Calculated properties

RbLaO₂ [R-3m]
functional: optB88-vdW
V/N: 19.9 A^3/atom
observed: volume 19.82 Å³/atom (diffraction)

YScO₄ [Cm], biaxially strained by +1% in the (001) plane
functional: r²SCAN
V/N: 11.9 A^3/atom

CoPd₂IrGe₈ [C2], at 9 GPa
functional: LDA
V/N: 15.0 A^3/atom

TiNiFe₂Ir₂Al₂ [P-4m2]
functional: SevenNet-l3i5 (machine-learned potential)
remark: not the ground state
V/N: 13.0 A^3/atom

V₃RhPt₄ [Amm2], at 16 GPa
functional: PET-OMat-S (machine-learned potential)
V/N: 13.5 A^3/atom

CrAlF₆ [Fm-3m]
functional: r²SCAN
V/N: 12.7 A^3/atom

Li2PbSnS2Se2 [C2]
functional: r²SCAN
V/N: 24.2 A^3/atom

WPd₇ [I4/mmm]
functional: GGA-PBEsol
V/N: 14.6 A^3/atom

Sr₂LuInTe₄ [Cmmm], P2/m ordered phase, 62% dissimilar pairs
functional: r²SCAN
V/N: 35.8 A^3/atom

AgInTe2 [I-42d]
functional: r²SCAN
V/N: 34.1 A^3/atom
observed: volume 33.02 Å³/atom (diffraction)

Co₃Ir₃Al₅Ge [Cmm2]
functional: MACE-MPA-0 (machine-learned potential)
V/N: 12.7 A^3/atom

Cs₂LiMnCl₆ [Fm-3m]
functional: optPBE-vdW
V/N: 26.3 A^3/atom

CdZrN₂ [P3m1]
functional: vdW-DF3-opt1
V/N: 13.8 A^3/atom

Tl2ZnF4 [I4/mmm], -2% biaxial strain in the (001) plane
functional: HSE06
V/N: 17.2 A^3/atom

PSiF7 [P-1]
functional: r2SCAN+rVV10
V/N: 13.6 A^3/atom

HfZr4N4 [I4/m]
functional: GGA-PBEsol
V/N: 13.0 A^3/atom

HgSnBi₂ [Fm-3m], at 3 GPa
functional: PET-OMAD-S (machine-learned potential)
V/N: 26.0 A^3/atom

CrCo₇ [P4/mmm], biaxially strained by -1.5% in the (001) plane
functional: MEAM (force field)
V/N: 10.9 A^3/atom

Cs2La2TeSe3 [P3m1]
functional: r²SCAN
V/N: 38.1 A^3/atom

RuSe4 [C2/m]
functional: r²SCAN
V/N: 21.7 A^3/atom

Ti3TaC2N2 [R-3m]
functional: r²SCAN
V/N: 10.1 A^3/atom

MgHg2ZnTe4 [P-4m2]
functional: r2SCAN+rVV10+SOC
V/N: 32.5 A^3/atom

CuAuLi₈ [I4₁/a], biaxially strained by +0.5% in the (001) plane
functional: r2SCAN+SOC
V/N: 15.9 A^3/atom

Sc3GaN4 [P-6m2]
functional: LDA
V/N: 12.3 A^3/atom